Calculated properties

## Eu9MgB20O41S2 (P6_3/m, no. 176)
r2SCAN+rVV10 results
cohesive energy: 6.65 eV per atom

## NdB6 (neodymium hexaboride) (Pm-3m, no. 221)
r²SCAN results
formation energy: -0.5 eV per atom
expt.: formation enthalpy = -327 kJ/mol (at 298 K)

## cubic MnV2O4
SCAN results
lattice constant a: 8.462 Å
expt.: a = 8.522 Å (cubic spinel, 298 K)

## CsYTe3O8 (R-3, no. 148)
r2SCAN0 results
calculated least direct gap: 5.80 eV

## vacancy-ordered double perovskite cesium hexaiodostannate, based on the r²SCAN-rVV10 crystal structure
B3LYP results
calculated least direct gap: 1.08 eV

## Ba2YCu4O8 (Y-124) (Cmmm, no. 65)
LAK results
lattice constant a: 3.906 Å
lattice constant b: 27.531 Å
lattice constant c: 3.902 Å
expt.: a = 3.869 Å (powder XRD, on the paper's own axes)

## tetragonal rubidium dihydrogen phosphate
revPBE results
formation energy: -1.7 eV per atom
expt.: formation enthalpy = -1569.7 kJ/mol, or -2.0336 eV/atom (298 K)

## TaCl3 (tantalum trichloride) (C2/m, no. 12)
r2SCANh results
calculated band gap: 1.3 eV

## melilite-type Ca2ZnSi2O7
HSEsol results
electronic permittivity: 2.80

## SrMn2As2 (P-3m1)
HSE06 results
calculated band gap: 1.1 eV

## RbOs2O6 (rubidium osmium oxide) (Fd-3m, no. 227)
vdW-DF-cx results
net magnetic moment: 0.0 μB per atom

## CdI2-type palladium ditelluride
r²SCAN results
lattice constant a: 4.070 Å
lattice constant c: 5.238 Å
expt.: a = 4.028 Å (Cd(OH)2 (C6) type)